{"compound": "Pd3Ti2", "space_group": "Cmcm", "lab value": "volume 15.33 Å³/atom (diffraction)", "method": "HSE06", "volume [Å³ per atom]": 15.3}
{"compound": "Zn2Cd3Se3Te2", "space_group": "R3m", "method": "GGA-PBEsol", "volume [Å³ per atom]": 28.1}
{"compound": "C10H10Cl2HgN6O2", "space_group": "P-1", "system": "P = 1.5 GPa", "lab value": "C10H10Cl2HgN6O2 (P-1) at ambient pressure: volume 11.54 Å³/atom (298 K, diffraction)", "method": "HSE06+D3(BJ)", "volume [Å³ per atom]": 10.2}
{"compound": "In5P2Bi2Sb", "space_group": "C2", "system": "-1.5% biaxial strain in the (001) plane", "method": "PET-OMAD-S (machine-learned potential)", "volume [Å³ per atom]": 31.1}
{"compound": "ordered ZrIrSi0.75Ge0.25", "space_group": "Pm", "system": "-1.5% strain applied along the [100] axis", "method": "HSE06", "density of states within about 0.4 eV of the Fermi level [states/eV per atom]": 0.424, "energy relative to the unstrained cell [meV/atom]": 3.246, "uniaxial stress, positive in tension [GPa]": -4.248}
{"compound": "TiCuAg2Se4", "space_group": "I-4", "method": "SevenNet-l3i5 (machine-learned potential)", "lowest optical phonon at the zone centre (negative if imaginary) [cm⁻¹]": 27.68}
{"compound": "Li2UBa2S5", "space_group": "C2/m", "method": "PET-OMat-S+D3(BJ) (machine-learned potential)", "energy of formation [eV per atom]": -1.83}
{"compound": "C34H22S4", "space_group": "C2/m", "system": "P = 0.5 GPa", "method": "rVV10", "remark": "doubtful", "mean electron mass [electron masses]": 1.69}